First-principles data

HfW7 in Im-3m, (110) surface; r2SCAN meta-GGA; surface energy: 3.2 J/m2
SrAl2O4 in P21/m; Boltzmann equation in r2SCAN; share of the lattice thermal conductivity that is tunnelling between modes at 300 K by the Boltzmann equation in r2SCAN: 3.35 %; ratio of the best direction's lattice thermal conductivity to the worst's at 300 K by the Boltzmann equation in r2SCAN: 2.08; lattice thermal conductivity in r2SCAN at 300 K in the worst direction: 9.90 W/(m K); mean width of the phonons, as a share of their frequency, at 300 K by the Boltzmann equation in r2SCAN: 1.15 %; mean lattice thermal conductivity at 300 K by the Boltzmann equation in r2SCAN: 14.88 W/(m K)
CsCl-type CaPd in Pm-3m; anisotropic Eliashberg theory in r2SCAN; superconducting temperature by anisotropic Eliashberg theory in r2SCAN: 0.0 K
α-PbO2-type magnesium fluoride; first-order quasi-harmonic phonons in HSE06 (with r2SCAN's k-mesh correction); share of the positive part of the expansion at 300 K that modes with a negative Grüneisen parameter cancel, by HSE06: 0.00 %
rhombohedral La3MoO6 in R-3; HSE06, on the structure from r2SCAN+U; electronic permittivity: 4.16
trigonal Ge2Te3 in P-31m; r2SCAN meta-GGA; ratio of the second-greatest to the greatest of the three principal plasma energies: 1; share of sunlight that a flat surface absorbs: 58 %; plasmonic quality −ε1/ε2 at 1550 nm: 0.00; reflectance at 1550 nm: 49 %; contrast of the reflectance between polarisations at 1550 nm: 8 points
tetragonal BeGeAs2 in I-42d; r2SCAN+rVV10; volume: 20 Å³/atom
BaZn2BeO4 in I-42m; r2SCAN meta-GGA; volume: 12 Å³/atom
orthorhombic MgZn2BeO4 in Pmn2_1, (100)-oriented surface; r2SCAN meta-GGA; surface energy: 1.3 J/m2
V3Zn in Pm-3n; DFT (PBEsol); volume: 13 Å³/atom
Sr3SiO in Pnma; r2SCAN meta-GGA; lattice thermal conductivity in its best direction at 300 K by the Boltzmann equation in r2SCAN: 2.75 W/(m K)
orthorhombic CaAg3Ga2 in Cmmm, (041)-oriented surface; r2SCAN meta-GGA; work function: 3.9 eV
cubic Rh6In2Si in Fm-3m, (111)-oriented surface; r2SCAN meta-GGA; surface energy: 1.7 J/m2
tetragonal TaNb2B2 in P4/mbm, (100)-oriented surface; r2SCAN meta-GGA; work function: 3.9 eV
tetragonal yttrium orthovanadate in I4_1/amd, temperature: 300; HSE06 hybrid DFT; lattice thermal conductivity in its best direction at 300 K by the Boltzmann equation in HSE06: 11.37 W/(m K); mean lattice thermal conductivity with one isotope of each element at 300 K by the Boltzmann equation in HSE06: 8.92 W/(m K); share of the heat-carrying phonons' scattering that is by four-phonon collisions at 300 K by the Boltzmann equation in HSE06: 7.3 %; free path beyond which half of the heat is carried at 300 K by the Boltzmann equation in HSE06: 22.1 nm; lattice thermal conductivity along a at 300 K by the Boltzmann equation in HSE06: 7.68 W/(m K); lattice thermal conductivity along b at 300 K by the Boltzmann equation in HSE06: 7.68 W/(m K); vs experiment: thermal conductivity 8.9 W/(m K) (in the basal plane, 295 K, quasi-one-dimensional flash method)
rhombohedral NaSmS2 in R-3m; HSE06 hybrid DFT (remark: 4f levels left out); calculated band gap: 3.1 eV